Simulation summary

When ZnAl2Se4 (I-4) is calculated with PBEsol+D3, the average volume per atom is 23.3 Å³ per atom. In the lab, ZnAl2Se4 (I-4) shows a volume of 23.58 Å³/atom (diffraction).